First-principles data

ScSnSe2I (space group I-4m2); DFT (PBE); cell parameter a 4.488 Å; cell length c 16.91 Å; mass density 4.373 g/cm³; mean nearest-neighbor separation 2.778 Å; shortest interatomic distance 2.601 Å
Ca1 Hf2 Mg1 P4 (space group #123); r2SCAN meta-GGA; cell parameter a 5.382 Å; cell length c 5.334 Å
Ge1 Sb2 Se2 Te2 (space group #160); rev-vdW-DF2; cell parameter a 4.160 Å; cell length c 39.97 Å
Sn, film, in (100) orientation,, around 12 Å in thickness; DFT (PBE); cell parameter a 3.227 Å; b-axis lattice constant 6.053 Å; mean nearest-neighbor separation 3.026 Å; vertical height h between the lowest and highest atoms 8.419 Å
Al1 Ga1 (space group #6), zinc-on-aluminum substitution (next to 8 Al and 4 Ga), 1 in every 16 substituted; DFT (PBEsol); cell parameter a 4.886 Å; b-axis lattice constant 3.011 Å; cell length c 9.432 Å; average nearest-neighbor distance at the 12-coordinate dopant site 2.857 Å; change in average atomic volume -0.229 %
TaNbW2 (space group C2/c); DFT (PBE); cell parameter a 6.481 Å; b-axis lattice constant 9.154 Å; cell length c 5.583 Å; mass density 15.68 g/cm³; mean nearest-neighbor separation 2.792 Å; lattice parameter β (conventional cell) 124.9 degrees
Al1 C1 Hf1 Nb1 (space group #164); DFT (PBE); cell parameter a 3.200 Å; cell length c 14.14 Å
Ge2 Si3 (space group #12); DFT (PBE); cell parameter a 13.09 Å; b-axis lattice constant 3.946 Å; cell length c 9.668 Å
Ga2PAs (space group P3m1); DFT (PBEsol); cell parameter a 3.909 Å; cell length c 6.446 Å; mass density 4.776 g/cm³; mean nearest-neighbor separation 2.381 Å; shortest interatomic distance 2.363 Å
Al10 Mo1 Nb1 (space group #148); r2SCAN meta-GGA; cell parameter a 4.950 Å; cell length c 26.35 Å
Pt1 Se2 Te2 Ti1, antimony-on-tellurium substitution (next to 3 Ti) in a sheet, 1 in every 8 substituted; DFT (PBEsol); cell parameter a 3.783 Å; vertical height h between the lowest and highest atoms 8.464 Å; average nearest-neighbor distance at the 3-coordinate dopant site 2.840 Å; relative variation of the area per atom 0.242 %
O8 Si1 Sn3 (space group #12); DFT (PBE); cell parameter a 9.243 Å; b-axis lattice constant 6.224 Å; cell length c 4.731 Å
FeOCl-type TiNBr; PBE+D3(BJ); cell parameter a 3.350 Å; b-axis lattice constant 3.927 Å; cell length c 8.243 Å; mass density 4.343 g/cm³; mean nearest-neighbor separation 2.200 Å; avg. interlayer spacing 8.243 Å [measured: a = 3.927, b = 3.349, c = 8.332 Å (on the paper's own axes)]
Ti3Hf2C2N3 (space group R3m); DFT (PBE); cell parameter a 3.135 Å; cell length c 38.04 Å
Ge1 Si5 Sn2 (space group #111); r2SCAN meta-GGA; cell parameter a 5.734 Å; cell length c 5.780 Å
Ga1 In1 Sb2 (space group #156), tellurium-on-antimony substitution (next to 3 Ga and 1 In), Te doping level: 12.5%; DFT (PBEsol); cell parameter a 4.502 Å; cell length c 7.335 Å; average nearest-neighbor distance at the 4-coordinate dopant site 2.841 Å; change in average atomic volume 1.734 %